cubic TmZn (Pm-3m) by LDA => bulk elastic modulus 78 GPa; vs experiment: bulk modulus 70.7 GPa (300 K)
fcc Ir (Fm-3m) by HSEsol => bulk elastic modulus 424 GPa; vs experiment: bulk modulus 355 GPa (fcc)
α-cesium chloride (Pm-3m) by LDA => bulk elastic modulus 25 GPa; vs experiment: bulk modulus 18.27 GPa (CsCl structure, 298 K, from single-crystal elastic constants)
hcp magnesium by PBE+D3 => bulk elastic modulus 40 GPa; vs experiment: bulk modulus 35.6 GPa (hcp, 298 K, annealed)
calcite-type cobalt carbonate by r2SCAN0, Reuss's bound, as under hydrostatic pressure => bulk elastic modulus 135 GPa; vs experiment: bulk modulus 125 GPa (calcite structure, powder, 300 K, high-pressure energy-dispersive XRD)
rhombohedral Sb (R-3m) by BEEF-vdW => bulk elastic modulus 24 GPa; vs experiment: bulk modulus 39.7 GPa
orthorhombic BaV2O6·H2O (P2_12_12_1) by HSE06, Reuss's bound, as under hydrostatic pressure => bulk elastic modulus 26 GPa
dimorphite (tetraarsenic trisulfide) by HSE06+D3 => bulk elastic modulus 13 GPa; vs experiment: bulk modulus 17 GPa (β, 298 K, isothermal)